Computed values

Task: estimate the MVS result for GaAl3N4 [P-43m] (at 5 GPa).
Answer: calculated minimum direct band gap 4.096 eV
In the lab, Al0.75Ga0.25N (alloy, wurtzite, P63mc) shows a band gap of 5.25 eV (film, 300 K, deep-UV photoluminescence).

Task: estimate the WC result for K3NbSeTe3 [R3m].
Answer: calculated minimum direct band gap 1.039 eV

Task: estimate the evGW0@PBEsol result for Sc2InN3 [P-3m1] (under an applied pressure of 2 GPa).
Answer: calculated minimum direct band gap 3.461 eV

Q: What does PBEsol+D3(BJ) give for CsCl-type BaTe (under an applied pressure of 3 GPa)?
A: The calculated minimum direct band gap is 0.729 eV.

Task: estimate the MN12-SX result for CdZn3Se3Te [Cm] (+3% uniaxial strain along [001], other dimensions held).
Answer: calculated minimum direct band gap 1.111 eV

Task: estimate the HSE result for TlNaCdO2 [C2/m].
Answer: calculated minimum direct band gap 2.153 eV

Q: What does r2SCAN+D3(BJ)-ATM give for CaInO2Cl [C2/m]?
A: The calculated minimum direct band gap is 3.745 eV.

Q: What does LDA give for Tl2LiAgThO4 [Cm]?
A: The calculated minimum direct band gap is 2.201 eV.